Calculated properties

Crystal & Symmetry & Case & Functional & Result & measured \\
\hline
tetragonal BaAgGa$_3$ & No. 107 & +1.6% biaxial strain parallel to (001) & r²SCAN+D3(BJ) & density of states within about 0.2 eV of the Fermi energy 0.401 states/eV per atom; mean in-plane stress (negative in compression) 1.151 GPa & - \\
orthorhombic TiRuPdPt & No. 47 & - & r2SCAN meta-GGA & density of states within about 0.2 eV of the Fermi energy 0.796 states/eV per atom; ⟨v$_F$⟩ 3.764 10⁵ m/s; intraband plasma frequency ω$_p$ (isotropic average) 4.979 eV; orientationally averaged ρλ figure of merit 8.896 10⁻¹⁶ Ω m² & - \\
monoclinic W$_3$TaN$_4$ & No. 6 & - & DFT (PBEsol) & density of states within about 0.2 eV of the Fermi energy 0.566 states/eV per atom; G$_{Hill}$ 66.34 GPa; Young's modulus (Voigt–Reuss–Hill average) 185.2 GPa; ν$_{VRH}$ 0.396; longitudinal wave speed c$_L$ in a polycrystal 5.289 km s⁻¹; aggregate shear-wave velocity V$_S$ 2.193 km s⁻¹ & - \\
tetragonal MgTiCuPt & No. 119 & using the MgTiIrPt cell parameters & HSE06 hybrid DFT & density of states within about 0.2 eV of the Fermi energy 0.470 states/eV per atom; ⟨v$_F$⟩ 4.379 10⁵ m/s & - \\
hexagonal TiAuAl & No. 189 & - & HSE06 hybrid DFT & density of states within about 0.2 eV of the Fermi energy 0.402 states/eV per atom & - \\
cubic MnIr$_2$Ga & No. 225 & - & rev-vdW-DF2 & density of states within about 0.2 eV of the Fermi energy 0.648 states/eV per atom; ⟨v$_F$⟩ 2.654 10⁵ m/s; spin polarization P close to the Fermi level 93.99 %; maximum local spin moment 3.332 μB & - \\
Co2AlSi & Fm-3m & +1.6% biaxial strain in the (110) plane, other dimensions held & HSE06 hybrid DFT & density of states within about 0.2 eV of the Fermi energy 0.205 states/eV per atom; spin polarization P close to the Fermi level 19.49 %; maximum local spin moment 0.959 μB; strain energy 7.858 meV/atom; mean in-plane stress (negative in compression) 6.949 GPa & - \\
tetragonal Ta$_5$Fe & No. 123 & -1.2% biaxial strain parallel to (100) & HSE06 hybrid DFT & density of states within about 0.2 eV of the Fermi energy 0.759 states/eV per atom; spin polarization P close to the Fermi level 10.15 %; maximum local spin moment 2.498 μB; strain energy 4.028 meV/atom; mean in-plane stress (negative in compression) -3.367 GPa & - \\
tetragonal CoAuSn$_4$ & No. 123 & - & DFT-LDA & density of states within about 0.2 eV of the Fermi energy 0.441 states/eV per atom & - \\
tetragonal WAu$_2$Ag & No. 123 & - & r2SCAN meta-GGA & density of states within about 0.2 eV of the Fermi energy 0.533 states/eV per atom; ⟨v$_F$⟩ 5.303 10⁵ m/s; intraband plasma frequency ω$_p$ (isotropic average) 5.791 eV; bare in-plane plasma frequency ω$_p$,ab 6.484 eV; c-axis unscreened plasma energy 4.065 eV; orientationally averaged ρλ figure of merit 10.41 10⁻¹⁶ Ω m² & - \\
cubic MnRu$_2$Sb & No. 225 & - & WC & density of states within about 0.2 eV of the Fermi energy 0.670 states/eV per atom; ⟨v$_F$⟩ 2.743 10⁵ m/s; spin polarization P close to the Fermi level 95.10 %; maximum local spin moment 3.444 μB & ordered moment 4.4 μB (for Mn, neutron diffraction) \\
Zr3CuPd2Al3 & P-62m & - & r²SCAN-L & density of states within about 0.2 eV of the Fermi energy 0.518 states/eV per atom & - \\
B20 manganese monosilicide & No. 198 & +2.25% equibiaxial strain in (001), other strain components zero & DFT (PBEsol) & density of states within about 0.2 eV of the Fermi energy 0.659 states/eV per atom; spin polarization P close to the Fermi level -47.09 %; maximum local spin moment 1.012 μB; strain energy 17.87 meV/atom; mean in-plane stress (negative in compression) 10.93 GPa & unstrained MnSi (B20, P213): ordered moment 0.4 μB (for Mn, approximate, helical ordered state) \\
trigonal BaMgAu$_2$Al$_2$ & No. 164 & - & MGGAC & density of states within about 0.2 eV of the Fermi energy 0.399 states/eV per atom & - \\
rhombohedral TiTa$_4$ & No. 166 & -1.2% biaxial strain parallel to (0001) & r2SCAN meta-GGA & density of states within about 0.2 eV of the Fermi energy 1.481 states/eV per atom; strain energy 4.586 meV/atom; mean in-plane stress (negative in compression) -3.426 GPa & - \\
tetragonal TiPt$_4$Al$_3$ & No. 123 & - & DFT-LDA & density of states within about 0.2 eV of the Fermi energy 0.492 states/eV per atom & - \\
WC-type niobium nitride & No. 187 & external pressure of 5 GPa & MN12-SX & density of states within about 0.2 eV of the Fermi energy 0.024 states/eV per atom & - \\
tetragonal TaPtZn$_2$ & No. 99 & - & HSE12 & density of states within about 0.2 eV of the Fermi energy 0.205 states/eV per atom; ⟨v$_F$⟩ 8.073 10⁵ m/s & - \\
hexagonal La$_2$CuSi$_3$ & No. 187 & - & optB88-vdW & density of states within about 0.2 eV of the Fermi energy 0.605 states/eV per atom & - \\
rhombohedral VRuCoSi$_3$ & No. 160 & +2% biaxial strain parallel to (0001) & WC & density of states within about 0.2 eV of the Fermi energy 0.882 states/eV per atom & - \\
tetragonal ZrAsP & No. 129 & - & DFT (PBEsol) & density of states within about 0.2 eV of the Fermi energy 0.374 states/eV per atom; G$_{Hill}$ 53.91 GPa; Young's modulus (Voigt–Reuss–Hill average) 142.0 GPa; elastic tensor component C$_{11}$ 196.6 GPa; elastic tensor component C$_{12}$ 95.54 GPa; elastic tensor component C$_{13}$ 81.43 GPa & - \\
tetragonal TaZrCrRu & No. 99 & - & LAK & density of states within about 0.2 eV of the Fermi energy 0.489 states/eV per atom; ⟨v$_F$⟩ 4.340 10⁵ m/s; spin polarization P close to the Fermi level -65.30 %; maximum local spin moment 1.643 μB & - \\
orthorhombic WPt & No. 51 & - & HSE06 hybrid DFT & density of states within about 0.2 eV of the Fermi energy 0.394 states/eV per atom; ⟨v$_F$⟩ 5.677 10⁵ m/s; G$_{Hill}$ 172.7 GPa; Young's modulus (Voigt–Reuss–Hill average) 441.7 GPa; ν$_{VRH}$ 0.279; longitudinal wave speed c$_L$ in a polycrystal 5.198 km s⁻¹ & - \\
hexagonal Zr$_2$GaC & No. 194 & - & HSE06 hybrid DFT & density of states within about 0.2 eV of the Fermi energy 0.246 states/eV per atom & - \\
hexagonal VS$_2$ (vanadium disulfide) & No. 186 & - & rVV10 & density of states within about 0.2 eV of the Fermi energy 0.577 states/eV per atom; spin polarization P close to the Fermi level 3.48 %; maximum local spin moment 0.496 μB & - \\
Sc3HfAl2C2 & P3m1 & - & DFT (PBEsol) & density of states within about 0.2 eV of the Fermi energy 0.628 states/eV per atom; G$_{Hill}$ 66.77 GPa; Young's modulus (Voigt–Reuss–Hill average) 164.6 GPa; elastic tensor component C$_{11}$ 206.3 GPa; elastic tensor component C$_{12}$ 65.92 GPa; elastic tensor component C$_{13}$ 45.12 GPa & - \\
D019 Fe$_3$Sn & - & ε = +1% along [1-100], all other strain components zero & DFT (PBEsol) & density of states within about 0.2 eV of the Fermi energy 0.649 states/eV per atom; spin polarization P close to the Fermi level -4.87 %; maximum local spin moment 2.265 μB; strain energy 0.871 meV/atom; stress along the uniaxial loading direction (positive for tension) 1.976 GPa & unstrained Fe3Sn (P63/mmc): ordered moment 2.27 μB (single crystal, for Fe, 2 K, SQUID saturation magnetisation per Fe) \\
cubic Pb$_5$Si$_3$ & No. 215 & - & SOGGA & density of states within about 0.2 eV of the Fermi energy 0.166 states/eV per atom & - \\
tetragonal Hf$_2$Mo & No. 139 & using the Nb$_2$Mo cell parameters & HSE06 hybrid DFT & density of states within about 0.2 eV of the Fermi energy 1.007 states/eV per atom; ⟨v$_F$⟩ 4.383 10⁵ m/s & - \\
trigonal Hf$_2$Ti$_2$CN$_3$ & No. 156 & - & r²SCAN+SOC & density of states within about 0.2 eV of the Fermi energy 0.297 states/eV per atom & - \\
cubic IrAgCuAl & No. 216 & - & HISS & density of states within about 0.2 eV of the Fermi energy 0.269 states/eV per atom; ⟨v$_F$⟩ 9.759 10⁵ m/s & - \\
tetragonal Rb$_2$PdF$_5$ & No. 123 & external pressure of 7.5 GPa & DFT (PBEsol) & density of states within about 0.2 eV of the Fermi energy 0.062 states/eV per atom & - \\